Computed values

- Hg3 Mg1 S8 Zn4 (Pm, No. 6), uniaxial [100] strain of +2.25%: PBE0@PBE calculated smallest direct gap 2.412 eV
- S8 Sn3 Zr1 (R3̄m, No. 166): GGA-PBEsol bulk modulus 40 GPa
- NaLiNb2O6 (R3): HSE06@PBE calculated smallest direct gap 5.985 eV
- Ag1 Bi1 Li2 (Pm3̄m, No. 221): LDA formation energy -0.30 eV per atom
- LiNaClBr (R3m), -3% biaxial strain in the (0001) plane: GGA-PBE calculated smallest direct gap 4.423 eV
- Co3 Ir1 (P6̄m2, No. 187), (0001) biaxial strain, ε∥ = +2%, ε⊥ = 0: LDA density of states within about 0.2 eV of the Fermi level 1.375 states/eV per atom, mean Fermi velocity 2.528 10⁵ m/s, spin polarisation near the Fermi level 2.48 %, largest spin moment on one atom 1.646 μB
- SnGeSiN4 (Pm), -2.4% biaxial strain in the (100) plane: HSE06@PBE calculated band gap 3.02 eV
- Ba1 In2 (P4/nmm, No. 129), uniaxial [110] strain of -4.5%: RPBE volume 36.0 Å³ per atom
- antifluorite Sr₂Si: SevenNet-0+D3(BJ) (machine-learned potential) volume 35.4 Å³ per atom [measured: Sr2Si (Pnma): volume = 33.35 Å³/atom (diffraction)]
- Fe1 Ir1 La2 O6 (P2₁/c, No. 14): r²SCAN net magnetic moment 0.50 μB per atom
- B1 Sb1, sheet: PBEsol+D3(BJ) lowest optical phonon at the zone centre (negative if imaginary) 63.59 cm⁻¹
- Al3 As1 P1 Sb1 (P3m1, No. 156), at p = 8 GPa: GW (G0W0 from PBE) calculated smallest direct gap 1.463 eV
- Cs2PtAuO6 (Fm-3m): GGA-PBEsol density of states within about 0.2 eV of the Fermi level 1.222 states/eV per atom
- alpha-PbO (P4/nmm, No. 129), -1.5% isotropic strain within the (001) plane: rVV10 volume 20.4 Å³ per atom [measured: unstrained PbO (P4/nmm): volume = 19.83 Å³/atom (295 K, diffraction)]
- beta-MoSi₂ (P6₂22, No. 180), under uniaxial strain of +2.4% in the [11̄00] direction, other dimensions fixed: GGA-PBEsol lowest optical phonon at the zone centre (negative if imaginary) 190.7 cm⁻¹
- C1 Ge1 S1 Si1, sheet: WC (remark: doubtful) ionization potential 3.83 eV
- Pt4S2SeTe5 (P3m1): rev-vdW-DF2 formation energy -0.05 eV per atom
- SiGe5N8 (Pm), +3% biaxial strain in the (001) plane, other dimensions held: r²SCAN mean electron effective mass 0.26 electron masses
- Mo3 Ta1 Ti2 (Cmmm, No. 65), -1% isotropic strain within the (001) plane: EAM (force field) volume 16.4 Å³ per atom
- Nb1 O4 V1 (Cmmm, No. 65): HSE largest spin moment on one atom 1.469 μB
- Mo1 O5 W1 (Cmmm, No. 65): PET-OMAD-S (machine-learned potential) bulk modulus 147 GPa
- Ga3 La1 Rh1 (I4mm, No. 107): PET-OMat-S (machine-learned potential) formation energy -0.70 eV per atom
- PbMg2N2 (P-3m1): PBE+D3(BJ) (remark: without LO-TO splitting) highest zone-center phonon frequency 477 cm⁻¹
- Cr3Te4 (C2/m): GGA-PBE calculated band gap 0.00 eV
- PX-phase PbTiO₃: GGA-PBE mean electron effective mass 1.09 electron masses
- W2GeSiO8 (P3m1), on the lattice of Hf2GeSiO8: GGA-PBE (remark: doubtful) density of states within about 0.4 eV of the Fermi level 0.323 states/eV per atom
- Co3 Te4 (Fd3̄m, No. 227), +2% isotropic strain within the (001) plane: GGA-PBE density of states within about 0.4 eV of the Fermi level 0.686 states/eV per atom, largest spin moment on one atom 0.000 μB, mean in-plane stress, positive in tension 2.383 GPa, spin polarisation near the Fermi level -7.50 %
- stannite Cu₂ZnSnS₄: LDA (remark: doubtful: so small a gap may close between the k-points) calculated band gap 0.03 eV
- Hf1 N4 Si2 (Pm, No. 6): GLLB-SC calculated smallest direct gap 4.533 eV
- Sr2Bi2O4BrCl (Amm2), -1.5% biaxial strain in the (001) plane: GGA-PBE volume 21.2 Å³ per atom
- Co1 Cr2 O4 (F4̄3m, No. 216): GGA-PBE formation energy -1.66 eV per atom [measured: Co1 Cr2 O4 (Fd-3m): formation enthalpy = -342.1 kcal/mol (298 K)]
- KNaPt4Se3S3 (Cm), +1.6% biaxial strain in the (001) plane, other dimensions held: GGA-PBE mean electron effective mass 0.41 electron masses